rhombohedral In3ScO6 [R3], -2% biaxial strain in the (0001) plane by PET-MAD-S 1.6 (machine-learned potential) => volume 12.2 Å³ per atom
zinc-blende ZnS [F-43m], -3.6% biaxial strain in the (001) plane, other dimensions held by GW (G0W0 from LDA) => calculated smallest direct gap 3.675 eV; vs expt.: unstrained ZnS (sphalerite, F-43m): band gap = 3.54 eV (298 K)
orthorhombic Ti2SiGe [Pmma], +3% biaxial strain in the (100) plane by DFT (LDA) => volume 17.0 Å³ per atom
beta-Ge3N4, started as P63/m by DFT-PBE => static dielectric constant 10.2; vs expt.: Ge3N4 (phase not stated): static permittivity = 6.5 (film)
hexagonal NbWSe4 [P-6m2] by DFT-r2SCAN (remark: doubtful: it includes the strain energy of another functional's geometry) => formation energy -0.74 eV per atom
tetragonal LaInSb [I41md] by DFT-PBE => density 6.574 g/cm³, mean distance to the nearest neighbour 3.065 Å, lattice constant a 4.349 Å, lattice constant c 20.06 Å, mean distance from the Sb site to its 3 nearest neighbours 2.971 Å
CuIn [R-3m] by DFT-r2SCAN => density of states within about 0.2 eV of the Fermi level 0.347 states/eV per atom, mean Fermi velocity 12.54 10⁵ m/s, energy relative to the Imma structure 78.23 meV/atom
hexagonal Ba3N [P63/mcm], +1% uniaxial strain along [0001] by DFT-PBE => volume 45.8 Å³ per atom
Sn2GeMgO4, sheet by DFT-PBE (remark: doubtful) => electron affinity 2.10 eV
hexagonal SiGe [P-6m2], -1.6% biaxial strain in the (0001) plane by GW (G0W0 from PBE) => calculated smallest direct gap 1.411 eV
Li2CdSiO4 [C2/m], +2.4% biaxial strain in the (001) plane by PET-OMAD-S (machine-learned potential) => volume 10.0 Å³ per atom; vs expt.: unstrained Li2CdSiO4 (Pnma): volume = 11.11 Å³/atom (diffraction)
orthorhombic LaSc3N4 [Cmmm] by PBE0 => calculated band gap 1.38 eV
tetragonal ZrTiN2 [P4/mmm] by revTPSS => density of states within about 0.2 eV of the Fermi level 0.420 states/eV per atom, mean Fermi velocity 7.228 10⁵ m/s
L12 Pt3In by SCAN => volume 15.7 Å³ per atom; vs expt.: volume = 15.86 Å³/atom (diffraction)
rock-salt InTe, at 1 GPa by SevenNet-0 (machine-learned potential) => volume 30.5 Å³ per atom; vs expt.: InTe (Fm-3m) at ambient pressure: volume = 29.22 Å³/atom (diffraction)
tetragonal Mn3Fe2Ni5 [P4/mmm] by DFT-PBE => lattice constant a 2.977 Å, lattice constant c 13.63 Å, density 7.830 g/cm³, mean distance to the nearest neighbour 2.501 Å